[DFT-HSE06] YGa2InN4 (space group P2/m, no. 10): calculated smallest direct gap = 1.349 eV
[GW (G0W0 from PBE)] PbGe3Se4 (space group Pm, no. 6), +3% biaxial strain in the (001) plane: calculated smallest direct gap = 1.339 eV
[DFT-r2SCAN] TaMnCoAl (space group F-43m, no. 216), +1.5% uniaxial strain along [110]: calculated smallest direct gap = 0.443 eV
[r2SCAN0] InAlGa2O6 (space group Cm, no. 8): calculated smallest direct gap = 5.011 eV
[PBE0@PBE] Li2Zn3Te4 (space group P-43m, no. 215), -0.8% biaxial strain in the (111) plane: calculated smallest direct gap = 3.003 eV
[DFT-HSE06] BST50 (BaSrTi2O6) (space group Amm2, no. 38), +2.4% biaxial strain in the (001) plane, other dimensions held: calculated smallest direct gap = 3.859 eV [experimental value: BaSrTi2O6 (alloy, Pm-3m): smallest direct gap 3.96 eV (film, optical transmittance)]
[DFT-PBEsol] Pb2ZrSiO6 (space group Amm2): calculated smallest direct gap = 2.205 eV
[r2SCAN0] CuTaS3 (space group Pnma, no. 62), -2% biaxial strain in the (001) plane (remark: doubtful: the step to a band edge, which was taken from another method's bands, may not hold here): calculated smallest direct gap = 1.831 eV [experimental value: CuTaS3 (Pnma): optical gap 1.0 eV (roughly, at an unstated temperature, by diffuse reflectance, on a powder)]
[DFT-PBEsol] WZ gallium(III) arsenide: calculated smallest direct gap = 0.438 eV [experimental value: GaAs (zincblende, F-43m): band gap 1.43 eV]
[DFT-PBE] LuH3O3 (space group P63, no. 173), -1.5% biaxial strain in the (11-20) plane: calculated smallest direct gap = 4.342 eV
[LAK] Al2B3N5 (space group R3m, no. 160), +3% uniaxial strain along [0001], other dimensions held: calculated smallest direct gap = 4.407 eV
[HSE06@PBE] aluminium tantalate (AlTaO4) (space group I41md, no. 109): calculated smallest direct gap = 4.573 eV